First-principles data

At the HSE06 hybrid DFT level, a two-dimensional crystal of AgInI₄ (space group P2/m, monoclinic) (2 layers) shows a calculated direct gap E_g,dir of 1.647 eV.
According to PET-OMat-S (machine-learned potential), TiW2NiGe8 (space group Pm) has an E_form of -0.04 eV/atom.
According to WC, Pt₂Ni (space group P-3m1, trigonal) has a calculated E_g of 0.00 eV.
At the DFT (PBEsol) level, InGaSb2 (space group R3m) (remark: doubtful) shows a D(E) averaged from about 0.4 eV below to about 0.4 eV above E_F of 0.055 states/eV per atom.
According to PBE0@PBE, cubic K₂SiF₆(1 1 0) (11.5 Å film) has a calculated direct gap E_g,dir of 9.758 eV. In the lab, bulk K2SiF6 (Fm-3m) shows an optical gap of 9.6 eV (powder, 7.3 K, exciton peak in synchrotron VUV luminescence excitation spectrum).
According to SevenNet-l3i5 (machine-learned potential), Cd₂InGa₃O₈ (space group R-3m, rhombohedral) has an elastic constant C44 of 43.80 GPa, a highest phonon frequency at q = 0 for the cell used in the calculation of 631.0 cm⁻¹, a ν_H of 0.349, a polycrystalline longitudinal sound velocity of 5.812 km/s, a polycrystalline shear wave velocity of 2.799 km/s and a Debye temperature derived from elastic moduli of 403.2 K.
According to HSE03, Y₂TaNbO₈ (space group C2, monoclinic) has a calculated largest energy gap near the Fermi level of 4.911 eV and a calculated occupied-unoccupied gap of 4.911 eV.
According to DFT (PBE), Ta₂VC₃(0 0 1) (space group Immm, orthorhombic) (13.7 Å film) (remark: doubtful: it includes the strain energy of another functional's geometry) has a surface energy σ of 3.41 J m⁻².
At the r2SCAN meta-GGA level, rock salt ScN (space group Fm-3m, cubic) shows a shear modulus (VRH average) of 167.7 GPa, a VRH Young's modulus of 398.3 GPa, an elastic constant C11 of 417.5 GPa, an elastic constant C12 of 110.3 GPa, an elastic constant C44 of 177.7 GPa and a ν_H of 0.188.
According to PBE+D3, BaSi(1 0 0) (space group Cmcm, orthorhombic) (5.0 Å film) (remark: doubtful: it includes the strain energy of another functional's geometry) has a surface energy σ of 0.77 J m⁻².
According to DFT (PBE), the (010) surface of Ga (space group Cmce) (11.7 Å film) has a WF of 4.36 eV. In experiments on Ga (orthorhombic, Cmce), the work function is 4.2 eV.
At the HSE06 hybrid DFT level, Cs₃CoF₆(1 1 0) (space group Fm-3m, cubic) (10.2 Å film) (remark: not the ground state; doubtful: the run may have ended in a false, metastable or unconverged electronic or spin state) shows an EA of 3.49 eV.